Simulation summary

Zn2SeS (#115) / r2SCAN+rVV10 / V/N 21 Å^3/atom
thallium copper tin sulfide (Tl2Cu2SnS4) (#72) / HSE06 / calculated electronic band gap 1.0 eV; vs experiment: band gap 1.4 eV (powder)
holmium rhodium germanide (Ho2RhGe2) (#12) / r²SCAN (remark: 4f moments left out) / magnetic moment per atom 0.0 μB/atom
Mg2Ge2AsP3 (#5) / HSE06 / calculated direct gap E_g^dir 2.03 eV / calculated band gap with SOC 2.02 eV / mass density 3.31 g/cc / energy relative to competing phases 9 meV atom⁻¹